First-principles data

With r2SCAN meta-GGA, we obtain for LaIrS6 [R-3] a heat of formation of -0.90 eV atom⁻¹. With r2SCAN meta-GGA, we obtain for Li2PdCu2 [R-3m] an intrinsic resistivity at 300 K of 4.9 μΩ·cm. With r2SCAN meta-GGA, we obtain for PbSb2S4 [No. 166] an electron density-of-states effective mass of 0.43 m_e, a lightest principal electron mass of 0.19 m_e, a m*e along the heaviest axis of 5.08 m_e, a CB to CB+1 separation ΔE at the CBM k-point of 0.95 eV, a hole density-of-states effective mass of 0.59 m_e and a mh* along the lightest direction of 0.53 m_e. With r2SCAN meta-GGA, we obtain for Tc2BH [No. 164] a crystal density of 9.25 g cm⁻³, an energy relative to competing phases of 277 meV/atom, a cohesive energy Ec of 5.25 eV atom⁻¹ and an electronic density of states at the Fermi level N(EF) of 0.68 per eV per atom. With r2SCAN+rVV10, we obtain for Tl2CdSe2 [No. 122] an ε(0) of 31.5. With r2SCAN meta-GGA, we obtain for BaHgGe [No. 194] a heat of formation of -0.62 eV atom⁻¹. With strained cells' levels (r2SCAN, without spin-orbit coupling), we obtain for Mg2PoI2 [No. 166] (temperature: 300, bands: hse06, carriers: holes, doping: 19) a deformation potential E_def of the valence band of 3.0 eV. Calculations on AuZrTe5 [No. 63] with r2SCAN+rVV10 yield a heat of formation of -0.49 eV atom⁻¹. With a calculation of effective masses (r2SCAN on HSE06's structure, without spin-orbit coupling), we obtain for normal spinel magnesium gallate an average hole effective mass of 3.05 m_e, an electron density-of-states effective mass of 0.31 m_e, a lightest principal electron mass of 0.31 m_e, a m*e along the heaviest axis of 0.31 m_e, a CB to CB+1 separation ΔE at the CBM k-point of 2.86 eV and a hole density-of-states effective mass of 8.27 m_e. Calculations on antimonyl iodide [No. 4] with r2SCAN meta-GGA yield a calculated band-gap energy of 1.83 eV. Calculations on Li5BaF7 [No. 159] with r2SCAN, of the electrons alone, at long wavelengths yield a refraction index of 1.458 and a birefringence of 0.001. With optB86b-vdW, we obtain for Na2Ca2N [No. 164] an energy relative to competing phases of 10 meV/atom and an electronic density of states at the Fermi level N(EF) of 0.37 per eV per atom. Calculations on FrHBr2 [C2/m] with r2SCAN meta-GGA yield an atomic volume of 34.1 A^3/atom. Calculations on LuNiPH [No. 129] with r2SCAN meta-GGA yield a net magnetization of 0.00 μB/atom. With HSE06 hybrid DFT, we obtain for corundum-type indium sulphide an atomic volume of 22.1 A^3/atom. In the lab, it shows a volume of 21.83 Å³/atom (diffraction). With r2SCAN meta-GGA, we obtain for RaGa2O4 [No. 82] an atomic volume of 17.4 A^3/atom. With r2SCAN meta-GGA, we obtain for Ti3Ge2 [No. 127] a calculated band-gap energy of 0.00 eV. Calculations on Ca2Tl8N [P-3m1] with r2SCAN+rVV10 yield a crystal density of 9.87 g cm⁻³, an energy relative to competing phases of 17 meV/atom, a cohesive energy Ec of 2.85 eV atom⁻¹ and an electronic density of states at the Fermi level N(EF) of 0.36 per eV per atom. Calculations on YSn2TaO6 [No. 225] with r2SCAN meta-GGA yield a conduction-band effective mass of 0.29 m_e. With HSE06+D3, we obtain for Na3SeF [No. 221] a heat of formation of -1.93 eV atom⁻¹. With r2SCAN meta-GGA, we obtain for Ra4AuHg2Tl [R-3m] a crystal density of 9.15 g cm⁻³, an energy relative to competing phases of 17 meV/atom, a cohesive energy Ec of 2.06 eV atom⁻¹ and an electronic density of states at the Fermi level N(EF) of 0.67 per eV per atom. With r2SCAN meta-GGA, we obtain for ThBiPo [P4/nmm] a logarithmic average phonon frequency ω_log in r2SCAN of 8.8 meV and a r2SCAN product λ⟨ω²⟩ of EPC constant and mean square phonon frequency of 29 meV². Calculations on ScAlBr6 [No. 149] with r2SCAN+rVV10 yield a net magnetization of 0.00 μB/atom. With phonons alone in PBEsol, at 300 K, we obtain for AcIn [No. 221] an electron mean free path λ (300 K) of 6.0 nm.